Compound & Space group & System & Method & Remark & Result & experiment \\
\hline
Co$_{2}$ErSi$_{2}$ & I4/mmm, #139 & - & PBEsol & - & lattice constant a 3.808 Å; lattice constant c 9.717 Å; density 8.044 g/cm³; mean distance to the nearest neighbour 2.386 Å; shortest distance between two atoms 2.241 Å & a = 3.874, c = 9.704 Å (295 K, diffraction) \\
PdSrP & P2$_{1}$3, #198 & - & r²SCAN & - & density of states within about 0.4 eV of the Fermi level 0.372 states/eV per atom & - \\
BaSrCdPBi & Cmc2$_{1}$, #36 & (1 0 0) surface, 6.9 Å thick & HSE06 & - & mean distance to the nearest neighbour 2.855 Å; distance between the film's outermost nuclei 5.148 Å; shortest distance between two atoms 2.507 Å & - \\
NbNaK$_{2}$Se$_{4}$ & I$\bar{4}$2m, #121 & (1 0 0) surface, 15.9 Å thick & HSE06 & doubtful: the cells may differ in a second way, such as a distortion that only some of them made, so their differences needn't come from the stated change & distance between the film's outermost nuclei 15.20 Å; shortest distance between two atoms 2.388 Å & - \\